Computed values

Crystal	Space group	Case	experimental value	Theory	Remark	Result
Ti6GaSi	Pm-3	-	-	DFT (PBEsol)	doubtful	electron-phonon coupling strength λ 0.984; electronic mean free path at T = 300 K 1.044 nm
HfTi2PtAu2Al3	Amm2	-	-	DFT (r2SCAN)	-	electron-phonon coupling strength λ 0.270; electronic mean free path at T = 300 K 4.982 nm
L12 VIr3	-	in the TiIr3 lattice	-	DFT (r2SCAN)	-	electron-phonon coupling strength λ 0.333; electronic mean free path at T = 300 K 9.916 nm
cubic B1 Mg1 Rh3	Pm-3m	-	-	DFT (r2SCAN)	-	electron-phonon coupling strength λ 0.350; electronic mean free path at T = 300 K 5.457 nm
orthorhombic Ca2 Cu2 In1	Immm	-	-	DFT (r2SCAN)	-	electron-phonon coupling strength λ 0.277; electronic mean free path at T = 300 K 12.08 nm
orthorhombic Pd1 Pt1 Zr2	Cmmm	in the Ti2PtPd lattice	-	DFT (r2SCAN)	-	electron-phonon coupling strength λ 0.521; electronic mean free path at T = 300 K 6.371 nm
Heusler ScPd2Sn	Fm-3m	-	electron–phonon coupling constant = 0.52 (polycrystal, by McMillan's formula, inverted McMillan formula from Tc and the Debye temperature)	DFT (r2SCAN)	-	electron-phonon coupling strength λ 0.763; electronic mean free path at T = 300 K 3.696 nm
triclinic Al7 Cu1	P-1	in the AgAl7 lattice	-	DFT (r2SCAN)	-	electron-phonon coupling strength λ 0.541; electronic mean free path at T = 300 K 11.61 nm
ZrMo3CN	Imm2	-	-	DFT (r2SCAN)	-	electron-phonon coupling strength λ 0.671; electronic mean free path at T = 300 K 3.173 nm
ScCu4Al	F-43m	-	-	DFT (PBEsol)	doubtful	electron-phonon coupling strength λ 0.105; electronic mean free path at T = 300 K 21.33 nm
monoclinic Nb1 Zn1	P21/m	in the MoZn lattice	-	DFT (r2SCAN)	-	electron-phonon coupling strength λ 0.453; electronic mean free path at T = 300 K 5.379 nm
Ti2PtPd	Cmmm	-	-	DFT (r2SCAN)	-	electron-phonon coupling strength λ 0.611; electronic mean free path at T = 300 K 3.519 nm
TaRh	P21/m	-	-	DFT (r2SCAN)	-	electron-phonon coupling strength λ 0.618; electronic mean free path at T = 300 K 5.328 nm
orthorhombic N2 Sc1 V2	Immm	-	-	DFT (r2SCAN)	-	electron-phonon coupling strength λ 0.414; electronic mean free path at T = 300 K 6.198 nm
Cr3Si-type Nb3Sb	-	-1.2% isotropic strain within the (110) plane	unstrained Nb3Sb (A15, Pm-3n): electron–phonon coupling constant = 0.3	DFT (r2SCAN)	-	electron-phonon coupling strength λ 0.331; electronic mean free path at T = 300 K 5.562 nm
YAgCuIn	F-43m	on the lattice of ScAgCuIn	-	DFT (r2SCAN)	-	electron-phonon coupling strength λ 0.279; electronic mean free path at T = 300 K 11.47 nm
Cu3Au-type TiIr3	-	-	-	DFT (PBEsol)	-	electron-phonon coupling strength λ 0.394; electronic mean free path at T = 300 K 7.922 nm
L21 MgSnNi2	-	-	-	DFT (r2SCAN)	-	electron-phonon coupling strength λ 0.333; electronic mean free path at T = 300 K 13.27 nm
cubic Ca1 Cu1	Pm-3m	-	-	DFT (r2SCAN)	doubtful: two programs disagree under PBEsol	electron-phonon coupling strength λ 0.462
Ta3Al2Si4	C2	on the lattice of Mo3Al2Si4	-	DFT (PBEsol)	-	electron-phonon coupling strength λ 0.125; electronic mean free path at T = 300 K 30.82 nm
W3Mo5	C2	-	-	DFT (r2SCAN)	-	electron-phonon coupling strength λ 0.345; electronic mean free path at T = 300 K 14.77 nm
orthorhombic Pt1 Ta2 Ti1	Ama2	-	-	DFT (r2SCAN)	-	electron-phonon coupling strength λ 0.295; electronic mean free path at T = 300 K 6.619 nm
orthorhombic Al9 Ta2 Ti1	Fmmm	-	-	DFT (r2SCAN)	-	electron-phonon coupling strength λ 0.144; electronic mean free path at T = 300 K 16.79 nm
orthorhombic Nb1 W1	Cmmm	pressure: 10 GPa	-	DFT (PBEsol)	-	electron-phonon coupling strength λ 0.258; electronic mean free path at T = 300 K 18.17 nm
orthorhombic Ti1 W3	Ama2	in the W3Mo lattice	-	DFT (PBEsol)	-	electron-phonon coupling strength λ 0.793; electronic mean free path at T = 300 K 1.941 nm
orthorhombic H1 V2	C222	in the Ta2H lattice	-	DFT (r2SCAN)	-	electron-phonon coupling strength λ 0.987; electronic mean free path at T = 300 K 1.692 nm
Al	Fm-3m	-	electron–phonon coupling constant = 0.38 (by McMillan's formula)	DFT (PBEsol)	-	electron-phonon coupling strength λ 0.415; electronic mean free path at T = 300 K 22.51 nm
orthorhombic Mo2 P4 Ta1 Zr1	Pmm2	in the TaNbMo2P4 lattice	-	DFT (r2SCAN)	-	electron-phonon coupling strength λ 0.247; electronic mean free path at T = 300 K 8.980 nm
CuNi3Al4	Cmmm	-	-	DFT (r2SCAN)	-	electron-phonon coupling strength λ 0.259; electronic mean free path at T = 300 K 18.70 nm
orthorhombic ordered Zr0.25Hf0.75C	Pmmm	-	-	DFT (r2SCAN)	-	electron-phonon coupling strength λ 0.192; electronic mean free path at T = 300 K 22.60 nm
cubic Ag2 Ca1 In1	Fm-3m	in the YAg2In lattice	-	DFT (PBEsol)	-	electron-phonon coupling strength λ 0.624; electronic mean free path at T = 300 K 6.944 nm
cubic Ir1 Mo2 Ti1	F-43m	in the TiMo2Al lattice	-	DFT (PBEsol)	-	electron-phonon coupling strength λ 0.797; electronic mean free path at T = 300 K 2.248 nm